DFT results

* CsCu3O2 (P-3m1): HSE06 electronic permittivity 3.76, refractive index 1.94, birefringence 0.384, reflectance below the gap 0.102, electronic polarisability 14.4 Å³ per formula unit
* CaCl2-type platinum(IV) oxide: r2SCAN + spin-orbit coupling (remark: The undoped crystal's own electrons and holes change the coefficient by 10 μV/K or more up to 10¹⁸ per cm³ at 600 K and up to 10²⁰ at 900 K, and the second set's often at heavier doping and lower temperature too. Those values, of which some even have their sign reversed, hang on the gap, and on giving electrons and holes the same relaxation time. r2SCAN usually makes a gap too narrow. HSE06 gives these bands a gap of 2.04 eV) undoped conductivity over relaxation time (600 K) 0.0097 ×10¹⁸ per Ω m s, undoped conductivity over relaxation time (900 K) 0.26 ×10¹⁸ per Ω m s
* mercury cadmium selenide (HgCd₃Se₄) (P4̄3m), conduction-band electrons: HSE06 + spin-orbit coupling highest power factor over relaxation time (300 K) 1.1 ×10¹⁰ W/(m K² s), highest power factor over relaxation time (600 K) 3.1 ×10¹⁰ W/(m K² s), highest power factor over relaxation time (900 K) 5.6 ×10¹⁰ W/(m K² s)
* SrAs₂O₆ (P6₃/mcm), at 600 K: r2SCAN frequency below which heat is carried (50%) 90 cm-1, frequency below which heat is carried (90%) 351 cm-1
* mercury zinc sulfide (HgZnS₂) (I4̄2d): r2SCAN (remark: without LO-TO splitting) highest zone-center phonon frequency 316 cm-1
* SrCo₂As₂O₈ (R3̄): r2SCAN+U mean phonon frequency (Sr) 78 cm-1, mean phonon frequency (Co) 213 cm-1, mean phonon frequency (As) 329 cm-1, mean phonon frequency (O) 453 cm-1
* HgCdAsBr (Pmma): HSE06 electronic permittivity 5.95, refractive index 2.44, birefringence 0.167, reflectance below the gap 0.175, electronic polarisability 18.1 Å³ per formula unit
* Ga₅P₃Te₂S (Pmm2): r2SCAN isochoric specific heat at 298 K 0.341 J/(g K)
* C₂H₄N₈O₂Rb₂ (P2₁/c), holes: HSE06 + spin-orbit coupling Seebeck coefficient at 900 K (doping 1e+18 per cm³) 768 μV/K, Seebeck coefficient at 900 K (doping 1e+19 per cm³) 570 μV/K, Seebeck coefficient at 900 K (doping 1e+20 per cm³) 371 μV/K, Seebeck coefficient at 900 K (doping 1e+21 per cm³) 164 μV/K
* iron manganese silicide (Fe₂MnSi) (Fm3̄m): r2SCAN vibrational free energy (50 K) 50 meV/atom, vibrational free energy (100 K) 49 meV/atom, vibrational free energy (200 K) 40 meV/atom, vibrational free energy (298 K) 22 meV/atom, vibrational free energy (600 K) -73 meV/atom, vibrational free energy (1000 K) -257 meV/atom
* calcium rhodium oxide (CaRh₂O₄) (Pnma): r2SCAN + spin-orbit coupling (remark: The undoped crystal's own electrons and holes change the coefficient by 10 μV/K or more up to 10¹⁹ per cm³ at 900 K, and the second set's often at heavier doping and lower temperature too. Those values, of which some even have their sign reversed, hang on the gap, and on giving electrons and holes the same relaxation time. r2SCAN usually makes a gap too narrow. HSE06 gives these bands a gap of 2.76 eV; The holes are so heavy that they may hop rather than move in bands, which the calculation assumes) undoped conductivity over relaxation time (a, 900 K) 0.0058 ×10¹⁸ per Ω m s, undoped conductivity over relaxation time (b, 900 K) 0.0066 ×10¹⁸ per Ω m s, undoped conductivity over relaxation time (c, 900 K) 0.0055 ×10¹⁸ per Ω m s
* ZnCa₃ON₂ (P4/mmm): HSE06 + spin-orbit coupling undoped conductivity over relaxation time (900 K) 0.0012 ×10¹⁸ per Ω m s
* Ca3AlN3 (P21/c), electrons: HSE06 + spin-orbit coupling Seebeck coefficient at 900 K (doping 1e+18 per cm³) -525 μV/K, Seebeck coefficient at 900 K (doping 1e+19 per cm³) -330 μV/K, Seebeck coefficient at 900 K (doping 1e+20 per cm³) -162 μV/K, Seebeck coefficient at 900 K (doping 1e+21 per cm³) -96 μV/K
* BiAsO4 (P21/c): r2SCAN highest polar longitudinal frequency 899 cm-1
* Rb10SrSn12 (I-43m): r2SCAN formation energy -0.41 eV/atom
* LaTa7O19 (P-6c2), at 300 K: r2SCAN lattice thermal conductivity (a) 1.2 W/(m K), lattice thermal conductivity (b) 1.2 W/(m K), lattice thermal conductivity (c) 3.0 W/(m K)
* Cs2SnI4Br2 (C2/m): r2SCAN+rVV10 (remark: has imaginary modes) highest phonon frequency 213 cm-1, highest longitudinal phonon frequency at gamma 213 cm-1
* SnAl₂Ga₃La₃O₁₄ (P321): r2SCAN energy above hull 17 meV/atom, cohesive energy 5.98 eV/atom, density 5.62 g/cm³, formation energy with spin-orbit coupling -2.908 eV/atom
* potassium palladium selenide (K₂PdSe₂) (Immm): r2SCAN+rVV10 mean on site force constant (K) 33 N/m, mean on site force constant (Pd) 166 N/m, mean on site force constant (Se) 104 N/m
* rock-salt manganese(II) telluride: r2SCAN+rVV10 (remark: without LO-TO splitting) highest zone-center phonon frequency 135 cm-1; vs experimental value: MnTe (F-43m): highest zone-centre phonon 190 cm⁻¹ (film, 17 K, Raman scattering)
* barium calcium oxide (BaCaO₂) (Pnma): r2SCAN rms displacement at 298 K (O, a) 0.093 Å, rms displacement at 298 K (O, b) 0.106 Å, rms displacement at 298 K (O, c) 0.095 Å
* yttrium niobium oxide (Y₃NbO₇) (C222₁), holes: r2SCAN + spin-orbit coupling Seebeck coefficient at 300 K (doping 1e+18 per cm³) 592 μV/K, Seebeck coefficient at 300 K (doping 1e+19 per cm³) 395 μV/K, Seebeck coefficient at 300 K (doping 1e+20 per cm³) 206 μV/K, Seebeck coefficient at 300 K (doping 1e+21 per cm³) 79 μV/K
* Sr6AlIr2O12 (C2/m): r2SCAN (remark: may be too low, without LO-TO splitting) highest phonon frequency 799 cm-1
* BaGd2PdO5 (P4/mbm): r2SCAN and HSE06 electronic permittivity 4.77, ionic permittivity 19.8, refractive index 2.18, birefringence 0.096, reflectance below the gap 0.138, electronic polarisability 17.1 Å³ per formula unit